Simulation summary

| compound | space group | functional | average volume per atom [Å³/atom] | experiment |
|---|---|---|---|---|
| PdYC2 | No. 38 | PET-OMat-S (machine-learned potential) | 13.8 | - |
| γ-CuTi | No. 129 | EAM (force field) | 14.8 | volume = 14.22 Å³/atom (diffraction) |